Calculated properties

HfMgP2 in R-3m by HSE06 hybrid DFT → atomic volume 19 A^3/atom
CaF2·4H2O in C2 by r2SCAN+D3 → atomic volume 9 A^3/atom
SrCa2N2 in C2/c by r2SCAN meta-GGA → atomic volume 19 A^3/atom
AuHgNaO2 in Cc by r2SCAN meta-GGA → atomic volume 17 A^3/atom
Zr3Ca2O8 in Pm, spin-paired calculation by r2SCAN meta-GGA → atomic volume 13 A^3/atom
CaZn2Al2 in I4/mmm by r2SCAN meta-GGA → atomic volume 19 A^3/atom
Mg3AcP3 in P6_3/mmc by r2SCAN meta-GGA → atomic volume 25 A^3/atom
LuAgNaF5 in Pmc2_1 by r2SCAN meta-GGA → atomic volume 13 A^3/atom
Li2BaMn2As3 in Cmc21 by r2SCAN meta-GGA → atomic volume 22 A^3/atom
TaOCl2 in P6/mmm by r2SCAN meta-GGA → atomic volume 30 A^3/atom
K3FeO4 in C2/c by r2SCAN+U → atomic volume 18 A^3/atom [observed: K3FeO4 (Pnma): volume 17.15 Å³/atom (diffraction)]
CrAt3 in R-3 by r2SCAN+rVV10 → atomic volume 37 A^3/atom
ScNaK2Br6 in Fm-3m by r2SCAN+rVV10 → atomic volume 32 A^3/atom
BaAg2TlTe4 in I4mm by r2SCAN+rVV10 → atomic volume 30 A^3/atom
AuLaAs in P6_3/mmc by r2SCAN meta-GGA → atomic volume 24 A^3/atom
Tl3CsF4 in P6_3mc by r2SCAN meta-GGA → atomic volume 27 A^3/atom
Fe4BaKAs4 in Cmmm by r2SCAN meta-GGA → atomic volume 21 A^3/atom
SnEu3I8 in P-3m1 by r2SCAN+rVV10 → atomic volume 43 A^3/atom
GaAgMg in Pnma by r2SCAN meta-GGA → atomic volume 18 A^3/atom
Hf3N4 in P2/m by DFT (PBE) → atomic volume 16 A^3/atom [observed: Hf3N4 (I-43d): volume 10.75 Å³/atom (diffraction)]
ZnAgLuTe3 in R3m by r2SCAN+rVV10 → atomic volume 30 A^3/atom
PtMg2Ca in Cmcm by DFT (PBE) → atomic volume 23 A^3/atom
ZnSrGe in P-6m2 by r2SCAN meta-GGA → atomic volume 25 A^3/atom
BiSm3N in Pm-3m by DFT (PBEsol) → atomic volume 23 A^3/atom